Computed values

## monoclinic Cu2GeS3 (space group Cc, monoclinic)
revPBE results
lattice constant a: 6.549 Å
lattice constant b: 11.420 Å
lattice constant c: 6.592 Å
cell angle β: 109.16 degrees
experiment: a = 6.439, b = 11.307, c = 6.42 Å (polycrystal, powder XRD, on the paper's own axes)

## 2H-MoSe2, geometry optimized at the r²SCAN+rVV10 level
LC-ωPBE results
calculated band gap: 5.4 eV
experiment: band gap 1.08 eV (2H, 300 K, photocurrent spectroscopy)